AlGa2O6Sc (R3, No. 146), -3% biaxial strain in the (0001) plane, other dimensions held | PBEsol0 | calculated smallest direct gap: 7.511 eV
Bi2Te3, 2D sheet, +3% uniaxial strain along a shortest lattice vector, other dimensions held | DFT (PBEsol) | energy relative to the unstrained cell: 4.841 meV/atom | uniaxial stress, positive in tension: 1.566 N/m
h-NSc, started as wurtzite | DFT-LDA (remark: doubtful: it includes the strain energy of another functional's geometry) | energy relative to the rocksalt structure: 160.0 meV/atom
chalcopyrite CuInSe2, +2.4% biaxial strain in the (100) plane | DFT (PBEsol) | energy relative to the unstrained cell: 4.893 meV/atom | mean in-plane stress, positive in tension: 1.413 GPa
SnGe (P63mc) | MACE-MPA-0 (machine-learned potential) | volume: 29 Å³ per atom
Ba3ZrTi2O9 (P4mm), -3.6% biaxial strain in the (001) plane | DFT (PBEsol) | volume: 13 Å³ per atom
InBi (P4/nmm) | r2SCAN meta-GGA | density of states within about 0.2 eV of the Fermi level: 0.222 states/eV per atom | mean Fermi velocity: 6.183 10⁵ m/s
rock-salt SeYb, +1% biaxial strain in the (001) plane | DFT (PBEsol) (remark: doubtful) | volume: 25 Å³ per atom [lab value: unstrained SeYb (Fm-3m): volume 26.09 Å³/atom (diffraction)]
Ge2SSe, 2D sheet | DFT (PBEsol) | ionization potential: 4.4 eV
CCrTi (P3m1, No. 156), on the lattice of TiWC | optB88-vdW | net moment: 0.2 μB per atom
O7Sc3Ta (C222_1, No. 20) | MACE-MPA-0 (machine-learned potential) (remark: without LO-TO splitting) | top optical phonon: 921 cm⁻¹
W2Se3Te (P-3m1), P-3m1 order with 20% unlike pairs | HSE06@PBE | calculated band gap: 0.9 eV
CuIO4 (I-42m, No. 121), on the lattice of AgO4I | PBE+D3(BJ) (remark: doubtful) | density of states within about 0.2 eV of the Fermi level: 0.223 states/eV per atom
SSe3Sn6Te2 (C2/m, No. 12), -2.4% biaxial strain in the (001) plane | r2SCAN meta-GGA | lattice constant a: 18.40 Å | lattice constant b: 4.215 Å | lattice constant c: 8.767 Å | density: 6.174 g/cm³ | mean distance to the nearest neighbour: 2.959 Å | shortest distance from Te to its first shell of neighbours: 3.051 Å
Bi2O2BrI (P4mm) | PBE+D3(BJ) | energy of formation: -1.3 eV per atom
GePbSi4 (P3m1, No. 156) | RPBE | volume: 25 Å³ per atom
Al5AsP4 (Imm2, No. 44) | GFN1-xTB (tight binding) | volume: 21 Å³ per atom
Hg2SSeTe4Zn4 (C2, No. 5) | DFT (PBEsol) | volume: 28 Å³ per atom
MgO6Zn5 (Cm, No. 8) | MACE-MPA-0 (machine-learned potential) | lowest optical phonon at the zone centre (negative if imaginary): 92.40 cm⁻¹
MoS2Te2W (P-6m2, No. 187) | r2SCAN+rVV10 | bulk modulus: 47 GPa
Ga2NSb (P3m1, No. 156) | WC (remark: doubtful) | density of states at the Fermi level: 0.379 states/eV per atom
HgS2Zn (P3m1, No. 156), on the lattice of HgZnSe2 | HSE06 hybrid DFT | calculated smallest direct gap: 0.686 eV
cubic AlN (F-43m, No. 216), +2.25% biaxial strain in the (111) plane | DFT (PBE) | volume: 11 Å³ per atom [lab value: unstrained AlN (P63mc): volume 10.43 Å³/atom (diffraction)]
TaC (F-43m) | DFT (PBEsol) | density of states within about 0.2 eV of the Fermi level: 0.357 states/eV per atom | mean Fermi velocity: 7.009 10⁵ m/s
KLiTa2O6 (R3), -0.75% biaxial strain in the (0001) plane | HSE06 hybrid DFT | calculated smallest direct gap: 4.419 eV
W2GeSi3 (Aem2) | r2SCAN meta-GGA | lattice constant a: 9.171 Å | lattice constant b: 4.587 Å | lattice constant c: 7.893 Å | density: 10.49 g/cm³ | mean distance to the nearest neighbour: 2.595 Å
CZr (R3m, No. 160) | DFT (PBE) | density: 5.236 g/cm³ | mean distance to the nearest neighbour: 2.191 Å | lattice constant a: 3.662 Å | lattice constant c: 93.05 Å | mean distance from the Zr site to its 4 nearest neighbours: 2.203 Å [lab value: CZr (Fm-3m): density 6730 kg/m³]
CuPt-type As2GaIn, -1% biaxial strain in the (0001) plane | DFT (PBEsol) | lattice constant a: 4.118 Å | lattice constant c: 20.55 Å | density: 5.518 g/cm³ | mean distance to the nearest neighbour: 2.497 Å | shortest distance from As to its first shell of neighbours: 2.456 Å | longest distance from As to its first shell of neighbours: 2.627 Å
MgO2Zn (R3m, No. 160), at 4 GPa | DFT (PBEsol) | hole mass (harmonic mean over directions): 0.791 m_e
CuGaO4Si (Cc, No. 9), -1% biaxial strain in the (001) plane | HSE06 hybrid DFT | calculated band gap: 1.8 eV
Cd2SSe (P3m1, No. 156), +3% biaxial strain in the (11-20) plane, other dimensions held | GLLB-SC | calculated band gap: 1.5 eV
alpha-Mg3Sb2, +0.8% uniaxial strain along [0001] | PBEsol0 (remark: doubtful: the k-points may have missed a band edge, or a crossing of bands) | calculated band gap: 1.3 eV [lab value: unstrained Mg3Sb2 (P-3m1): band gap 0.82 eV (0 K)]